GeS3Sn, nanosheet, under an in-plane biaxial strain of +1%; DFT (r2SCAN); ionization energy 6.03 eV
SiC (P3m1), +2% uniaxial strain along [1-100], other dimensions held; EV93; conduction-band effective mass 0.36 m_0 [experiment: unstrained SiC (α, P63mc): electron mass 0.62 m_e (weighted average over directions)]
In2Zr3 (R-3m), under 2 GPa; DFT (r2SCAN); cell volume per atom 22.1 A^3/atom
RbH2I (Pmmn); PET-MAD-S 1.6+D3(BJ) (machine-learned potential); cell volume per atom 28.0 A^3/atom
RbCr5S8 (C2/m), +1% biaxial strain in the (001) plane; PET-OMat-S (machine-learned potential); strain energy E_s 1.519 meV atom⁻¹; average of the two in-plane principal stresses (tension taken as positive) 1.253 GPa
MoNi3Pd4 (I4/mmm), under 6 GPa; vdW-DF2; density of states within about 0.2 eV of the Fermi energy 1.147 states/eV per atom; electron spin polarization in an energy window around E_F -9.50 %; highest spin moment of any atom 0.134 Bohr magnetons
Al6OsReU4 (P-3m1), uniaxial strain ε = +4.5% along [0001]; DFT (LDA); calculated energy band gap 0.00 eV
BaO6PbTi2 (Amm2), uniaxial strain ε = +0.8% along [010]; DFT (r2SCAN); cell volume per atom 12.8 A^3/atom
C10H6In2F4N4 (C2/m); HISS; conduction-band effective mass 1.26 m_0
AsBrSr2 (R-3m); BEEF-vdW; hole effective mass (harmonic mean over directions) 0.670 m_0; Hill shear modulus 17.05 GPa; polycrystalline Young's modulus (Hill) 42.15 GPa; second-order elastic constant C11 56.72 GPa; second-order elastic constant C12 15.98 GPa
HfTa4W5 (P4/mmm), under +2.4% shear between [100] and [001]; PET-OMAD-S (machine-learned potential); strain energy E_s 1.653 meV atom⁻¹; shear stress 1.325 GPa
Al3La2Pd4Si (P-4m2); SevenNet-0 (machine-learned potential); bulk modulus 97 GPa
hexagonal zinc metatitanate, +1% uniaxial deformation along [0001], cell otherwise fixed; hybrid DFT (HSE06); calculated energy band gap 4.82 eV [experiment: unstrained ZnTiO3 (R-3): band gap 3.1 eV]
AgIrS2 (P-3m1), at the lattice parameters of NaIrS2; WC; calculated energy band gap 0.24 eV
Al5Co3GeNi3 (Cmm2), at the lattice parameters of Co3Ru3Al5Ge; DFT (r2SCAN); density of states within about 0.4 eV of the Fermi energy 0.341 states/eV per atom; electron spin polarization in an energy window around E_F 4.67 %; highest spin moment of any atom 0.955 Bohr magnetons
BaZrO3 (I4/mcm), +2.25% shear strain between [100] and [001]; hybrid DFT (HSE06); optical absorption threshold at 10 per micron 5.407 eV; reflectivity at 589 nm 13.26 %; refractive index at 589 nm 2.145; extinction coefficient at 589 nm 0.000; refractive index at 193 nm 2.776; extinction coefficient at 193 nm 0.588
C18H8B2N4O4 (P-1), under 3 GPa; r²SCAN+D3(BJ); calculated energy band gap 0.39 eV
Sc2Ga3 (Immm), +1.5% biaxial strain in the (100) plane; DFT (r2SCAN); density of states within about 0.2 eV of the Fermi energy 0.642 states/eV per atom; strain energy E_s 4.000 meV atom⁻¹; average of the two in-plane principal stresses (tension taken as positive) 2.376 GPa
β1-Cu3Al (Fm-3m); DFT (PBEsol); cell volume per atom 12.0 A^3/atom
FeIr3 (Pm-3m), uniaxial strain ε = +0.8% along [001]; BEEF-vdW; total magnetic moment per atom 0.00 μB per atom
LaPSeSr (R3m); hybrid DFT (HSE06); cell volume per atom 29.4 A^3/atom
MgSTe4Zn4 (I-4m2); DFT (PBEsol) (remark: doubtful); relative permittivity ε_r (electronic contribution, averaged over directions) 7.871; static refractive index n(0) averaged over directions 2.805
Zn2Ga2N2SO (Pm); DFT (LDA); calculated minimum direct energy gap 0.263 eV
AlMg4Pt3 (P4/mmm), at the lattice parameters of Mg4Pt3In; DFT (PBEsol); density of states within about 0.2 eV of the Fermi energy 0.326 states/eV per atom
Nb3W5 (Im-3m), biaxially strained by -2.4% in the (001) plane; DFT (r2SCAN); cell volume per atom 16.1 A^3/atom
MgPb5S3Se3 (P4/mmm); hybrid DFT (HSE06); calculated energy band gap 0.83 eV
PbAl2ZrO6 (Amm2); DFT (PBEsol); polycrystalline transverse sound velocity 3.418 km s⁻¹; Debye characteristic temperature from elastic data 507.4 K
B2 NiZn; DFT (r2SCAN); cell volume per atom 11.6 A^3/atom [experiment: volume 12.30 Å³/atom (diffraction)]
tetragonal yttrium dicarbide (I4/mmm); TM; density of states within about 0.2 eV of the Fermi energy 0.258 states/eV per atom; average Fermi velocity 9.242 10⁵ m/s
Cu2Fe (P21/m), under +3% shear between [100] and [010]; DFT (PBEsol) (remark: not the ground state); calculated energy band gap 0.00 eV
NiPt2Sn (P4/mmm); hybrid DFT (HSE06); Debye characteristic temperature from elastic data 309.3 K
MnNi5 (P-62m), biaxially strained by -1.5% in the (0001) plane; DFT (r2SCAN); density of states within about 0.2 eV of the Fermi energy 0.950 states/eV per atom; electron spin polarization in an energy window around E_F -68.36 %; highest spin moment of any atom 3.541 Bohr magnetons